Na2GeOS2 (Cmc21) / HSE06 / calculated least direct gap 4.09 eV
Ge2SeS (Pmc2_1) / HSE06 / calculated least direct gap 1.60 eV / calculated band gap with spin-orbit coupling 1.53 eV [measured: Ge2SeS (alloy, Pnma): smallest direct gap = 1.38 eV (polarised absorption and photoreflectance), band gap = 1.28 eV (optical absorption)]
Sr3Rh(CN)3 (P63/m) / HSE06 / calculated least direct gap 1.81 eV / calculated band gap with spin-orbit coupling 1.44 eV
SrGaAlTe4 (I222) / HSE06 / calculated least direct gap 1.74 eV / calculated band gap with spin-orbit coupling 1.25 eV
thenardite-type Cd2SiO4 / HSE06 / calculated least direct gap 3.32 eV / calculated band gap with spin-orbit coupling 3.21 eV
Na5YO4 (Pmmn) / HSE06 / calculated least direct gap 3.96 eV
ZnWN2 (P6_3/mmc) / HSE06 / calculated least direct gap 2.39 eV / calculated band gap with spin-orbit coupling 0.95 eV
SrLa8MgSi6O26 (P3) / HSE06 / calculated least direct gap 6.41 eV / calculated band gap with spin-orbit coupling 6.41 eV